Computed values

orthorhombic ordered Hg0.5Zn0.5Te (space group Pmn21), Sb dopant on a Te site (next to 3 Hg and 1 Zn), 1 in every 16 substituted by hybrid DFT (HSE06) (remark: doubtful: it includes the strain energy of another functional's geometry) => substitution energy 1.5 eV
orthorhombic Au2RbPSe4 (space group I222), (001) facet, 13.1 Å thick film by DFT (LDA) => E_vac − E_CBM 4.1 eV
tetragonal Ag4AuBa5 (space group P4/mmm), neutral Ba-on-Au antisite defect, supercell size: 40 atoms, reference: pure elements by BEEF-vdW (remark: doubtful: it includes the strain energy of another functional's geometry) => defect formation enthalpy ΔHf 2.9 eV
tetragonal ScY2Ge2 (space group P4/mbm), (101) facet, 9.1 Å thick film by vdW-DF3-opt1 => calculated VBM–CBM gap 0.0 eV
ilmenite-type ZnTiO3 (space group R-3), Ni substituting for Zn, 1 in 8 by HSE12s => calculated widest band gap in the vicinity of the Fermi level 5.162 eV, calculated energy separation between the highest filled and lowest empty states 5.162 eV, total magnetic moment per cell 2 μB, highest spin magnetic moment among all atomic sites 1.804 μB [experimental value: undoped ZnTiO3 (R-3): band gap = 3.1 eV]
PtPb2 (space group I4/mcm), As substituting for Pb, 1 in 16 by WC => D(E) averaged from about 0.4 eV below to about 0.4 eV above EF 0.492 states/eV per atom
As4Se3 (space group R-3m), P substituting for As (3-fold site), 1 in 28 by r²SCAN+D3(BJ) (remark: doubtful: it includes the strain energy of another functional's geometry) => substitution energy 0.3 eV
YPb2SbO6 (space group C2/m), neutral Y-on-Sb antisite, 40-atom cell by hybrid DFT (HSE06) => calculated widest band gap in the vicinity of the Fermi level 1.887 eV, calculated energy separation between the highest filled and lowest empty states 0.839 eV, total magnetic moment per cell 2 μB, highest spin magnetic moment among all atomic sites 0.375 μB
monoclinic InNaK2Br4 (space group P2/m), Tl dopant on an In site, 1 in every 4 substituted by DFT (LDA) (remark: doubtful: it includes the strain energy of another functional's geometry) => substitution energy -0.4 eV
β-InSe, two-dimensional crystal, thickness of 2 layers by r²SCAN+D3(BJ) => E_vac − E_CBM 4.4 eV [experimental value: InSe (layered, R3m): electron affinity = 4.45 eV (few layers)]
Zr3CAs (space group Cmcm), P substituting for As, 1 in 6 by DFT (PBEsol) => D(E) averaged from about 0.4 eV below to about 0.4 eV above EF 0.441 states/eV per atom
orthorhombic ordered InP0.5As0.5 (space group Pmm2), neutral In-on-P antisite defect (site 2 of 3), simulation box of 32 atoms by DFT (PBEsol) (remark: doubtful: the moment doesn't fit the electron count, so bands are partly filled on this k-mesh) => total magnetic moment per cell 1.341 μB, highest spin magnetic moment among all atomic sites 0.178 μB